tetragonal Hf₂Ge(101) slab in #140, 6.1 Å thick film / DFT-LDA / calculated bandgap energy 0.0 eV [lab value: bulk Hf2Ge (I4/mcm): band gap = 0 eV (metallic, no gap)]
monoclinic Y₃Sc₅N₈ in #6, neutral v(N) defect (site 1 of 8), 32-atom supercell / r2SCAN+D3(BJ)-ATM / calculated largest energy gap near the Fermi level 0.450 eV / calculated energy gap between occupied and unoccupied states 0.000 eV
rhombohedral MgZr₂N(11-20) slab in #160, 6.5 Å thick film / r2SCAN+rVV10 / surface energy γ 1.9 J/m2
rhombohedral WRuNiSi₃(11-20) slab in #160, 5.8 Å thick film / BEEF-vdW / work function Φ 4.9 eV
cubic BaSrPt(110) slab in #216, 10.5 Å thick film / r2SCAN+SOC (remark: doubtful: the gap is so narrow that the bands may be crossed or inverted) / calculated bandgap energy 0.1 eV
monoclinic Hf₂Zr₂S₇Te in #6, Se(S) defect (site 3 of 7), sublattice concentration 1/14 / r2SCAN+D3(BJ) / substitutional energy 0.5 eV
Cd4Zn6Te3SSe6 in Pm / DFT (r2SCAN) / mixing energy relative to Cd₂Zn₃S₂Se₃ and Cd₂Zn₃Te₂Se₃ in the R3m structure 13.91 meV atom⁻¹
Hf2TaS5Te in Cm, sheet, 1 layer / MS-PBEl / electronic density of states near the Fermi level (within about 0.2 eV) 0.348 states/eV per atom
cubic NpTe (neptunium monotelluride) in #221, (110) surface, 10.4 Å thick film / PET-OMat-S (machine-learned potential) / surface energy γ 0.5 J/m2
tetragonal Li₂HgSiSe₄(100) slab in #121, 14.3 Å thick film / hybrid DFT (HSE06) / CBM depth below vacuum 3.9 eV
CaAg3Ga3 in P21/m, (010) surface, 6.5 Å film / DFT (r2SCAN) / electronic density of states near the Fermi level (within about 0.2 eV) 0.360 states/eV per atom
monoclinic Fe₂PtNi₄(010) slab in #8, 5.1 Å thick film / hybrid DFT (HSE06) / work function Φ 4.3 eV
cubic ScNiSn(110) slab in #216, 4.3 Å thick film / PBEsol+DMFT / maximum PM-phase persistent d-shell moment 0.064 Bohr magnetons / largest unscreened (instantaneous) d-shell local moment 0.986 Bohr magnetons / quasiparticle mass enhancement 1/Z 1.080
triclinic SrCa₅Ir₂O₁₂ in #1 / MACE-MPA-0 (machine-learned potential) / K_0 93 GPa
tetragonal Mg₂ScZn(110) slab in #99, 8.9 Å thick film / HSEsol (remark: doubtful: it includes the strain energy of another functional's geometry) / surface energy γ 1.0 J/m2
TiNb3Ga2 in Cmmm, (010) surface, 13.0 Å film / vdW-DF2 / electronic density of states near the Fermi level (within about 0.2 eV) 1.002 states/eV per atom
B2 ruthenium monoaluminide in #221, Rh(Ru) defect, sublattice concentration 1/16 / DFT (PBEsol) / electronic density of states near the Fermi level (within about 0.4 eV) 0.727 states/eV per atom
orthorhombic Co₅Ni₂Ga in #38, neutral Ni(Co) defect (site 1 of 3), 32-atom supercell / SOGGA11 / electronic density of states near the Fermi level (within about 0.4 eV) 1.206 states/eV per atom / spin polarisation in the vicinity of the Fermi level -51.42 % / total spin moment per cell 31.73 Bohr magnetons / largest single-site spin moment (m_max) 1.588 Bohr magnetons
tetragonal Ti₅Ru₄Ga(110) slab in #123, 4.3 Å thick film / hybrid DFT (HSE06) (remark: doubtful: it includes the strain energy of another functional's geometry) / surface energy γ 2.4 J/m2
trigonal Cd₂ZnSe₃(11-20) slab in #156, 6.3 Å thick film / PBEsol+D3 / CBM depth below vacuum 4.1 eV
rhombohedral PtNi₃(11-20) slab in #166, 7.8 Å thick film / BEEF-vdW / work function Φ 5.0 eV
orthorhombic CoCrO₄ (cobalt(II) chromate) in #63 / DFT (PBEsol) / electronic density of states near the Fermi level (within about 0.4 eV) 0.504 states/eV per atom / spin polarisation in the vicinity of the Fermi level 24.18 % / largest single-site spin moment (m_max) 0.380 Bohr magnetons
rhombohedral Sn₄GeTe₅(11-20) slab in #166, 6.6 Å thick film / DFT (PBEsol) (remark: doubtful: the cells may differ in a second way, such as a distortion that only some of them made, so their differences needn't come from the stated change) / surface energy γ 0.5 J/m2
orthorhombic CsCuZrSe₃ in #63, Sb(Se) defect (6-fold site), sublattice concentration 1/18 / SCAN+rVV10 (remark: doubtful: it includes the strain energy of another functional's geometry) / substitutional energy 2.7 eV